Calculated properties

crystal, symmetry, functional, volume [Å³/atom], expt.
rhombohedral K3AuSe2 (potassium gold selenide), R-3c, DFT (PBE), 36.1, volume 34.49 Å³/atom (diffraction)
Gd2PdCd, Fm-3m, DFT (PBE), 24.7, -
cubic U3Ni20B6 (uranium nickel boride), Fm-3m, r2SCAN meta-GGA, 10.6, -
monoclinic La2LuTiO6 (lanthanum lutetium titanium oxide), P2_1/c, r2SCAN meta-GGA, 13.5, -